{"compound": "Pt4Co2Ge3", "space_group": "Amm2", "method": "DFT-PBE", "formation energy [eV per atom]": -0.25}
{"compound": "CoNi3Si8", "space_group": "Pmmm", "system": "+1.5% biaxial strain in the (001) plane", "method": "PET-OMat-S (machine-learned potential)", "volume [Å³ per atom]": 13.3}
{"compound": "MgPb", "space_group": "Pmma", "system": "-1.5% biaxial strain in the (001) plane", "method": "DFT-PBEsol", "remark": "without LO-TO splitting", "highest zone-center phonon frequency [cm⁻¹]": 184}
{"compound": "zinc-blende AgI", "method": "PET-OMat-S (machine-learned potential)", "volume [Å³ per atom]": 36.4, "measured": "volume = 34.31 Å³/atom (diffraction)"}
{"compound": "Pb4Se3Te", "space_group": "C2/m", "system": "+0.75% biaxial strain in the (100) plane", "method": "DFT-PBEsol", "energy relative to the unstrained cell [meV/atom]": 0.676, "mean in-plane stress, positive in tension [GPa]": 0.502}
{"compound": "zinc-blende Si0.5Ge0.5", "space_group": "F-43m", "method": "rev-vdW-DF2", "computed smallest direct gap [eV]": 1.276}
{"compound": "Hf3Zr3Ti2O16", "space_group": "C2", "system": "-1% biaxial strain in the (010) plane", "method": "SevenNet-l3i5 (machine-learned potential)", "energy relative to the unstrained cell [meV/atom]": 2.158, "mean in-plane stress, positive in tension [GPa]": -3.148}
{"compound": "Ba2SbTaO6", "space_group": "P4/mmm", "method": "DFT-PBE", "volume [Å³ per atom]": 15.6}
{"compound": "monoclinic TiGeN2O", "space_group": "Cc", "method": "DFT-r2SCAN", "mean electron effective mass [electron masses]": 2.16}
{"compound": "pyrite-type ZnS2", "method": "DFT-PBE", "computed band gap [eV]": 1.41, "measured": "band gap = 2.7 eV"}
{"compound": "Sb2Ga2PAs3", "space_group": "R3m", "method": "DFT (LDA)", "density of states within about 0.2 eV of the Fermi level [states/eV per atom]": 0.282}
{"compound": "Co", "space_group": "Im-3m", "method": "DFT-r2SCAN", "net magnetic moment [μB per atom]": 1.92, "measured": "saturation moment per atom = 1.41 μB (bcc)"}
{"compound": "tetragonal ordered SrHf0.5Zr0.5O3", "space_group": "P4/mmm", "method": "DFT-PBEsol", "density [g/cm³]": 6.445, "mean distance to the nearest neighbour [Å]": 2.224, "lattice constant a [Å]": 4.115, "lattice constant c [Å]": 8.232, "mean distance from the Zr site to its 6 nearest neighbours [Å]": 2.061}
{"compound": "alpha-GaN", "system": "+3.6% biaxial strain in (0001), no Poisson relaxation", "method": "GFN1-xTB (tight binding)", "lowest optical phonon at the zone centre (negative if imaginary) [cm⁻¹]": 96.12}
{"compound": "tetragonal Pd2PtCo2Si5", "space_group": "P4mm", "method": "DFT-PBEsol", "density of states within about 0.2 eV of the Fermi level [states/eV per atom]": 0.502}
{"compound": "hcp Ti", "system": "shear strain of +1.8% between the [0001] and [1-100] directions", "method": "GFN1-xTB (tight binding)", "remark": "without LO-TO splitting", "highest zone-center phonon frequency [cm⁻¹]": 305}